First-principles data

Crystal & Space group & Case & Method & Remark & Result & expt. \\
\hline
Li4GeO4 & Cmcm & - & rigid-ion Morse (force field) & - & mean atomic volume 9.8 Å^3/atom & volume = 9.60 Å³/atom (diffraction) \\
cubic YSc$_{3}$Cu$_{4}$ & #229 & - & PET-MAD-S 1.6 (machine-learned potential) & - & E$_{form}$ -0.25 eV atom⁻¹ & - \\
orthorhombic ordered W$_{0.5}$Mo$_{0.5}$O$_{3}$ & #31 & - & rev-vdW-DF2 & - & E$_{form}$ -2.15 eV atom⁻¹ & - \\
monoclinic ordered AlAs$_{0.5}$P$_{0.5}$ & #11 & - & DFT (PBE) & - & E$_{form}$ -0.28 eV atom⁻¹ & - \\
monoclinic ordered Si$_{1.5}$Ge$_{1.5}$N$_{4}$ & #6 & - & SevenNet-l3i5 (machine-learned potential) & - & formation energy referenced to the P63/m phases of Si$_{3}$N$_{4}$ and Ge$_{3}$N$_{4}$ 22.02 meV atom⁻¹ & - \\
cubic Co$_{3}$O$_{4}$ & #227 & neutral $\mathrm{V_{Co}}$ (4-fold site), supercell of 28 atoms & MS2 & - & net spin magnetic moment per cell 0.952 μ_B; largest local spin magnetic moment μ$_{spin}$ 2.543 μ_B & - \\
rhombohedral ScAlAs$_{2}$ & #166 & - & MACE-MPA-0 (machine-learned potential) & - & bulk elastic modulus 83 GPa & - \\
L12 Pt$_{3}$Zn & - & - & DFT (PBEsol) & - & N(E) within ~0.2 eV of E$_{F}$ 0.889 states/eV per atom & - \\
Ga3Al2As5 & Cm & Fe substituting for Ga (site 1 of 3), 1 in 9 & MACE-MPA-0+D3(BJ) (machine-learned potential) & - & substitution energy E$_{sub}$ 1.47 eV & - \\
Ga4SnSiO10 & Amm2 & neutral O vacancy (site 4 of 6), 48-atom cell, from the pure elements & PBE+D3 & doubtful: it includes the strain energy of another functional's geometry & E$_{form}$ 4.45 eV & - \\
tetragonal MnFe$_{2}$Co & #99 & (110) slab, 7.9 Å thick film & DFT (PBEsol) & - & mean nearest-neighbour distance 2.371 angstrom; slab thickness d between the centres of the outermost atoms 6.008 angstrom; smallest interatomic separation 2.323 angstrom & - \\
monoclinic CuGaIBr$_{3}$ & #8 & - & vdW-DF-cx & doubtful: the cell and its end members may not have kept one structure & formation energy referenced to the C2/m phases of CuGaBr$_{4}$ and CuGaI$_{4}$ 14.35 meV atom⁻¹ & - \\
trigonal WSeS & #156 & $\mathrm{Mo_{W}}$ (next to 6 S), 1/12 substitution & rev-vdW-DF2 & doubtful: it includes the strain energy of another functional's geometry & substitution energy E$_{sub}$ -0.14 eV & - \\
trigonal Te & - & (0001) slab, 7.9 Å thick film & HSEsol & - & work function Φ 4.87 eV & Te (P3121): work function = 4.8 eV (approximate value) \\
monoclinic ordered Sn$_{0.4}$Ge$_{0.6}$Se$_{0.2}$Te$_{0.8}$ & #8 & (010) slab, 8.5 Å thick film & DFT (PBE) & doubtful: the k-mesh, or the interpolation on it, may be too coarse & conduction band minimum below the vacuum level 3.97 eV & - \\
cubic MnFeAuAl & #216 & $\mathrm{Cu_{Au}}$, 1/8 substitution & DFT (PBEsol) & - & N(E) within ~0.4 eV of E$_{F}$ 0.610 states/eV per atom; spin polarisation in the vicinity of the Fermi level 17.35 %; net spin magnetic moment per cell 38.32 μ_B; largest local spin magnetic moment μ$_{spin}$ 3.057 μ_B & - \\